Calculated properties

compound, space group, case, experiment, theory, remark, result
Ca₃Au₈, #229, at a pressure of 1.5 GPa, -, MACE-MPA-0 (machine-learned potential), -, volume 22.5 Å³/atom
Ta3TiC4, C2/m, -, -, DFT (PBE), -, density of states within about 0.2 eV of the Fermi level 0.308 states/eV per atom
AgCrSSe, #160, at a pressure of 3 GPa, -, DFT (PBE), -, change in volume -3.842 %
La₂Ir₂Ga₃Sb₃, #8, -, -, DFT (PBE), -, formation energy -0.63 eV/atom
Bh CoPt, P-6m2, at 6 GPa, CoPt (P4/mmm) at ambient pressure: volume = 13.34 Å³/atom (diffraction), PET-OMat-S (machine-learned potential), -, volume 13.2 Å³/atom
TiCuAl₂, #123, -, -, SevenNet-0 (machine-learned potential), -, lowest optical phonon at the zone centre (negative if imaginary) 116.6 cm⁻¹
ZnMgFeH₆, #216, -, -, GW (G0W0@PBE), -, theoretical smallest direct gap 2.776 eV
cuprous oxide, #224, -2% uniaxial deformation along [110], unstrained Cu2O (Pn-3m): electron mass = 0.99 m_e, DFT (PBEsol), -, mean electron effective mass 0.97 m_e
Al3NiN, Pm-3m, on the lattice of Fe3NiN, -, r2SCAN meta-GGA, -, net magnetic moment 0.00 μB/atom
Nb3Sb, Pm-3n, +1.6% uniaxial strain along [001], -, DFT (PBE), -, "energy relative to the unstrained cell 3.742 meV/atom; uniaxial stress, positive in tension 4.080 GPa"
BaSrCd₄Sb₄, #10, -, -, DFT (PBE), -, density of states within about 0.2 eV of the Fermi level 0.036 states/eV per atom; shear modulus (Hill average) 17.26 GPa; Young's modulus (Hill average) 44.70 GPa
hexagonal lithium peroxide, -, +1% uniaxial deformation along [11-20], -, DFT (PBEsol), -, "energy relative to the unstrained cell 0.235 meV/atom; uniaxial stress, positive in tension 1.496 GPa"
Li₂AgBr₃, #12, -, -, DFT (PBE), -, mean electron effective mass 0.32 m_e
calcite-type gallium borate, -, -, -, AM05, -, theoretical smallest direct gap 4.261 eV
MoSeTe, P-3m1, -2.4% biaxial strain in the (0001) plane, -, PBE0@PBE, -, theoretical band gap 1.63 eV
CsLaMoO₅, #129, at a pressure of 6 GPa, -, DFT (PBEsol), doubtful, mean electron effective mass 5.00 m_e
Lu₂ZnS₄, #227, -, "Lu2ZnS4 (olivine type, Pnma): band gap = 3.7 eV", DFT (PBE), doubtful, theoretical smallest direct gap 0.795 eV
VCuO₂, #194, at a pressure of 3 GPa, -, DFT (PBE), -, volume 11.0 Å³/atom
In₂Al, #139, -, -, PET-OMat-S (machine-learned potential), -, formation energy 0.14 eV/atom
Li₂Fe₂B₂O₇, #163, -, -, PBE+U, -, formation energy -2.22 eV/atom
MoVS₄, -, free-standing 2D crystal, -, DFT (PBE), -, density of states within about 0.2 eV of the Fermi level 0.526 states/eV per atom
YGaN₂, #166, -, -, r2SCAN meta-GGA, -, formation energy -0.95 eV/atom
BiAl3O6, R3, -, -, SevenNet-0 (machine-learned potential), -, elastic constant C44 70.85 GPa; Poisson's ratio (Hill average) 0.276; longitudinal speed of sound in a polycrystal 6.561 km/s; transverse speed of sound in a polycrystal 3.649 km/s; elastic Debye temperature 558.5 K
YScTa₂O₈, #3, -, -, DFT (PBE), doubtful, hole mass (harmonic mean over directions) 2.756 m_e